- monoclinic copper antimony disulfide(110) surface [C2/c, #15], 9.8 Å thick film: r2SCAN electron affinity χ 4.46 eV [measured: CuSbS2 (Pnma): electron affinity 3.43 eV (XPS)]
- tetragonal Sc$_4$RhPd$_3$(110) surface [P4/mmm, #123], 9.1 Å thick film: r²SCAN+SOC (remark: doubtful: it includes the strain energy of another functional's geometry) specific surface energy 1.34 J/m²
- monoclinic copper tungstate [P2$_1$/c, #14]: r2SCAN (remark: not the ground state) largest on-site spin moment 0.691 Bohr magnetons [measured: CuWO4 (triclinic cuproscheelite, P-1): ordered moment 0.67 μB (for Cu)]
- orthorhombic MnAl$_6$: optB86b-vdW D(E) averaged from about 0.4 eV below to about 0.4 eV above E$_F$ 0.340 states/eV per atom